Computed values

PBEsol run on Ga4SrO7 (No. 15) finished: volume = 14.2 Å³/atom [measured: volume 14.11 Å³/atom (diffraction)]